DFT results

Crystal, Symmetry, Case, observed, Method, Result
Hf2SSe3, P-3m1, P-3m1 order with 12% unlike pairs, "Hf2SSe3 (alloy, P-3m1): band gap 1.35 eV (300 K, optical absorption edge)", HSE06@PBE, calculated smallest direct gap 2.126 eV
corundum vanadium sesquioxide, R-3c, pressure: 15 GPa, "V2O3 (corundum, R-3c) at ambient pressure: density 4.87 g/cm³ (given as specific gravity); V2O3 (karelianite, R-3c) at ambient pressure: a = 4.99, c = 13.98 Å", GGA-PBEsol, lattice constant a 4.670 Å; lattice constant c 14.10 Å; density 5.608 g/cm³; mean distance to the nearest neighbour 1.911 Å; mean distance from the V site to its 6 nearest neighbours 1.948 Å
Y2GaIn2As, Amm2, -, -, PET-MAD-S 1.6 (machine-learned potential), lowest optical phonon at the zone centre (negative if imaginary) 43.64 cm⁻¹
EuY2Se4, Pnma, -, -, PBE+U, lattice constant a 12.59 Å; lattice constant b 4.146 Å; lattice constant c 14.98 Å
HfZr2O6, Immm, at 7.5 GPa, -, DFT-LDA, calculated band gap 3.45 eV
Zr2Co2AsSb, R3m, -, -, GW (G0W0@PBEsol), calculated smallest direct gap 1.378 eV
Tl2WCl6, Fm-3m, -, -, revPBE, volume 31.9 Å³ per atom
cubic perovskite sodium magnesium fluoride, -, -, "NaMgF3 (Pnma): volume 11.18 Å³/atom (293 K, diffraction)", r²SCAN, volume 11.8 Å³ per atom